Calculated properties

| Formula | Symmetry | System | Method | Remark | Result | lab value |
|---|---|---|---|---|---|---|
| tetragonal SmPt3Ge | P4/nmm, #129 | - | r²SCAN | - | mass density 14.43 g/cm^3; density of states at the Fermi level 0.424 per eV per atom | - |
| hexagonal Rb(HNO3)3(NO3) | P63, #173 | - | r²SCAN+rVV10 | - | magnetic moment per atom 0.00 Bohr magnetons per atom | - |
| cubic ThPdSn | F-43m, #216 | (100)-oriented surface, slab: large | the study of adsorption in HSE06+D4 (starting from r²SCAN's structures) | at this coverage | adsorption energy E_ads of CO calculated using HSE06 with the D4 dispersion correction -1.47 eV | - |
| CuInTe2 | I-42d | - | HSE | - | calculated smallest valence-to-conduction band separation at the same k-point 1.02 eV | band gap = 1.06 eV |
| α-zirconium tungstate | - | - | r²SCAN | - | B0 100 GPa | bulk modulus = 75.5 GPa (alpha, cubic, single crystal, 300 K, pulse-echo ultrasound) |
| orthorhombic indium titanate | Pnma, #62 | - | HSE | - | calculated smallest valence-to-conduction band separation at the same k-point 3.71 eV; calculated band gap including spin-orbit coupling 3.69 eV | - |
| hexagonal HfZr2WC4 | P63mc, #186 | - | r²SCAN | - | B0 273 GPa | - |
| hexagonal CaY4Sb4Te | P63mc, #186 | - | r²SCAN | - | mass density 5.47 g/cm^3; formation energy with respect to competing phases 47 meV atom⁻¹; cohesive energy per atom 4.56 eV/atom; density of states at the Fermi level 0.15 per eV per atom | - |
| L12-ordered Fe3Pt | - | (221)-oriented surface | r²SCAN | - | surface formation energy 2.14 J/m2 | - |
| orthorhombic BaHo2Te4 | Pnma, #62 | - | r²SCAN+rVV10 | - | formation energy from the elements -1.83 eV/atom | - |
| tetragonal Pb15PtS32 | I4, #79 | - | HSE | - | volume 24.1 Å3/atom | - |
| tetragonal Ac2O2Te | I4/mmm, #139 | - | HSE | - | calculated smallest valence-to-conduction band separation at the same k-point 3.08 eV; calculated band gap including spin-orbit coupling 2.64 eV | - |